Computed values

With r2SCAN, we obtain for Al₆PdRhSr₂ in R3̄m a bulk modulus of 78 GPa.
With r2SCAN+U, we obtain for SrV2O5 in Pmmn a bulk modulus of 71 GPa.
With r2SCAN+rVV10, we obtain for BiSiSe₃ in R3̄ a bulk modulus of 28 GPa.
With r2SCAN, we obtain for Rh₄Ge₃As in Pm a bulk modulus of 178 GPa.
Calculations on ordered In₀.₄Ga₀.₆ in R3̄m with r2SCAN yield a bulk modulus of 49 GPa.
Calculations on chondrodite (Mg₅Si₂O₈F₂) with r2SCAN yield a bulk modulus of 125 GPa.
Calculations on In₂YbSe₄ in Cccm with r2SCAN+rVV10 yield a bulk modulus of 40 GPa.
Calculations on InCsSb in C2/m with r2SCAN+rVV10 yield a bulk modulus of 23 GPa.
With r2SCAN, we obtain for ordered Mg₀.₂₅Zn₀.₇₅Rh in R3̄m a bulk modulus of 175 GPa.
With r2SCAN+U, we obtain for VO₂ in P2₁/c a bulk modulus of 196 GPa. As measured, VO2 (monoclinic M1, P21/c) has a bulk modulus of 194 GPa (single crystal, 300 K, single-crystal XRD equation of state).
Calculations on Sn₂Al₄NiCa₂ in I4/mmm with r2SCAN yield a bulk modulus of 64 GPa.
Calculations on Ir₂TaZr in Amm2 with r2SCAN yield a bulk modulus of 236 GPa.
Calculations on EuLi₂SiO₄ in P3₁21 with r2SCAN yield a bulk modulus of 98 GPa.
With r2SCAN, we obtain for BiSnNb₆ in Pm3̄ a bulk modulus of 169 GPa.
Calculations on GaPd₃Ca₂Ge₄ in P4̄m2 with r2SCAN yield a bulk modulus of 92 GPa.
Calculations on Zn₆AuHf₂ in P3̄m1 with r2SCAN yield a bulk modulus of 117 GPa.